formula, symmetry, case, theory, remark, result, measured
AgC4N3, Ima2, -, LC-ωPBE, -, calculated largest energy gap near the Fermi level 9.999 eV; calculated E_LUMO − E_HOMO 9.999 eV, -
CdIn2O4, I41/amd, "Tl substituting for Cd, 1 in 4", DD-r2SCANH, -, calculated largest energy gap near the Fermi level 1.575 eV; calculated E_LUMO − E_HOMO 0.000 eV, -
K2CoSnO4, I-4, "neutral K vacancy (site 2 of 2), 32-atom cell", r2SCAN, -, calculated largest energy gap near the Fermi level 0.778 eV; calculated E_LUMO − E_HOMO 0.000 eV, -
Cu3Nb2O8, P-1, "zinc-on-niobium substitution, 1 in 4", HSE06, not the ground state, calculated largest energy gap near the Fermi level 1.740 eV; calculated E_LUMO − E_HOMO 1.740 eV; largest atomic spin magnetic moment 0.759 μB, "Cu3Nb2O8 (P-1): band gap = 2.5 eV (film, 145 nm, 295 K, UV-vis absorption edge)"
La3Si2N3O4, I-4m2, "neutral La vacancy (12-fold site), 60-atom cell", B3LYP, "doubtful: the moment doesn't fit the electron count, so bands are partly filled on this k-mesh", calculated largest energy gap near the Fermi level 1.669 eV; calculated E_LUMO − E_HOMO 0.000 eV; net spin magnetization integrated over the cell 2 μB; largest atomic spin magnetic moment 0.326 μB, -
stannite Cu2ZnGeS4, -, "iron-on-copper substitution, 1 in 10", r2SCAN+rVV10, -, calculated largest energy gap near the Fermi level 0.271 eV; calculated E_LUMO − E_HOMO 0.189 eV, "undoped Cu2ZnGeS4 (stannite, I-42m): band gap = 2.25 eV (300 K, direct)"
Co3C2Se2O10, C2/m, -, PBEsol0, -, calculated largest energy gap near the Fermi level 4.180 eV; calculated E_LUMO − E_HOMO 4.180 eV; largest atomic spin magnetic moment 2.698 μB, -
wurtzite-derived Zn3MoN4, -, "mercury-on-zinc substitution (site 2 of 2), 1 in 12", PBEsol, -, calculated largest energy gap near the Fermi level 1.927 eV; calculated E_LUMO − E_HOMO 1.927 eV, -
Cd3S2Te, Cm, "indium-on-cadmium substitution (next to 3 S and 1 Te), 1 in 15", HSE06, -, calculated largest energy gap near the Fermi level 1.110 eV; calculated E_LUMO − E_HOMO 0.000 eV, -
Cd7S6Se, R3m, "As substituting for S (site 2 of 6), 1 in 18", GAM, -, calculated largest energy gap near the Fermi level 0.962 eV; calculated E_LUMO − E_HOMO 0.000 eV, -
Ga4PAsSb2, I-4, -, DD-RSH-CAM, -, calculated largest energy gap near the Fermi level 1.259 eV; calculated E_LUMO − E_HOMO 1.259 eV, -
SrB4O7, Pmn2_1, -, r2SCAN-L, -, calculated largest energy gap near the Fermi level 7.495 eV; calculated E_LUMO − E_HOMO 7.495 eV, "optical gap = 10.33 eV (orthorhombic Pmn21, optical absorption edge)"
ScAu3O6, P-1, -, PBEsol, -, calculated largest energy gap near the Fermi level 0.998 eV; calculated E_LUMO − E_HOMO 0.998 eV, -
Zn6Se5Te, P31m, -, mTASK, -, calculated largest energy gap near the Fermi level 2.869 eV; calculated E_LUMO − E_HOMO 2.869 eV, -
CdHgTe2, P21/c, "neutral Cd vacancy, 32-atom cell", HSE06+D3(BJ), -, calculated largest energy gap near the Fermi level 1.087 eV; calculated E_LUMO − E_HOMO 1.087 eV, -
monoclinic LaVO4, -, "arsenic-on-oxygen substitution (site 1 of 4), 1 in 16", LDA+U, doubtful, calculated largest energy gap near the Fermi level 1.407 eV, "undoped LaVO4 (monoclinic monazite, P21/c): band gap = 3.4 eV (powder, 300 K, diffuse reflectance)"